DFT (r2SCAN) gives an orthorhombic Ag2SrGeSe4(100) slab (I222, #23) a surface energy of 0.31 J/m².
the study of doping limits (r2SCAN+rVV10, against HSE06's band edges) gives monoclinic AlCdCuTe3 (Cm, #8) a n-type doping limit below the conduction-band bottom of 0.814 eV and a p-type doping limit above the valence-band top of -0.09 eV.
DFT (r2SCAN) predicts that orthorhombic Cd7P10 (Fdd2, #43) has a magnetic moment of 0.00 μB per atom.
r2SCAN+rVV10 predicts that orthorhombic K2Te3 (Pnma, #62) has a volume of 36.8 Å³ per atom. Experiment gives it a volume of 37.70 Å³/atom (diffraction).
hybrid DFT (HSE06) predicts that orthorhombic GaAgO2 (Pna21, #33) has a volume of 13.8 Å³ per atom. Measurements on it find a volume of 13.59 Å³/atom (293 K, diffraction).
the study of doping limits (r2SCAN, against HSE06's band edges) gives ZnPdP2O7 (Imma) a n-type doping limit below the conduction-band bottom of 0.83 eV, a p-type doping limit above the valence-band top of -0.94 eV and a lower doping limit of -0.94 eV.
HISS predicts that Cd5Se4S (P3m1) has a calculated band gap by HISS of 1.96 eV and a calculated excess of the least direct gap over the band gap by HISS of 0.00 eV.
DFT (r2SCAN) predicts that monoclinic CoSrO3 (C2/m, #12) has a volume of 11.4 Å³ per atom. In the lab, CoSrO3 (Pm-3m) shows a volume of 11.23 Å³/atom (diffraction).
r2SCAN+U gives monoclinic MnAgF4 (P21/c, #14) a density of 5.08 g/cm³ and an energy above competing phases of -13 meV/atom.
DFT (r2SCAN) predicts that a monoclinic ZrSc5N6(10-1) slab (C2/m, #12) has a surface energy of 1.43 J/m².
DFT (r2SCAN) predicts that the (100) surface of In5Si (Cmmm) has a work function of 4.03 eV.
RPBE predicts that a (100)-oriented surface of testibiopalladite (PdSbTe) has an adsorption energy of H by RPBE of 0.36 eV, an adsorption energy of OH by RPBE of 0.39 eV and an adsorption energy of H less that of OH by RPBE of -0.04 eV.
r2SCAN+rVV10 gives hexagonal CuRhBa2 (P63/mmc, #194) a volume of 34.5 Å³ per atom.
DFT (r2SCAN) predicts that Ca3PdGe3 (C2/m) has a volume of 22.6 Å³ per atom.
rev-vdW-DF2 predicts that orthorhombic InSbSe3 (Cmc21, #36) has a volume of 26.9 Å³ per atom.
DFT (r2SCAN) gives ZnSc2S4 (Fd-3m) a formation energy of -1.85 eV per atom.
the study of a defect (r2SCAN+rVV10, against HSE06's band edges) predicts that a germanium substitutional on tellurium (Ge_Te) in tetragonal ZnMgTe2 (P-4m2, #115) has a defect's formation energy in mid-gap, under the growth that favours it of 2.13 eV.
DFT (r2SCAN) predicts that triclinic Ag16Cu8AuO32P7 (P1, #1) has a density of 6.29 g/cm³, an energy above competing phases of 117 meV/atom and a cohesive energy of 4.15 eV/atom.
DFT (r2SCAN) gives rhombohedral W5Ta2 (R-3m, #166) a volume of 16.4 Å³ per atom.
a learned potential, in random cells that it relaxed and DFT didn't gives cubic AlNiSc4 (F-43m, #216) (pair: Al Ni) an ordering energy by a learned potential, in cells that it relaxed and DFT didn't of 37 meV per atom.
DFT (r2SCAN) gives tetragonal NiCo4 (I4/m, #87) a density of 9.14 g/cm³, an energy above competing phases of 27 meV/atom, a cohesive energy of 4.70 eV/atom and a states at Fermi level of 0.90 per eV per atom.
DFT (r2SCAN) gives orthorhombic BiPd2Sr2 (Immm, #71) a density of 7.58 g/cm³, an energy above competing phases of 56 meV/atom, a cohesive energy of 3.59 eV/atom and a states at Fermi level of 0.45 per eV per atom.
r2SCAN+rVV10 gives the (100) surface of CsNbN2 (I-42d) a surface energy of 1.52 J/m².
DFT (PBEsol) predicts that rhombohedral Ni4SrAs2 (R-3m, #166) has a surface energy of the lowest termination of the easiest face of 0.94 J/m² and a work function of the lowest termination of the easiest face of 3.21 eV.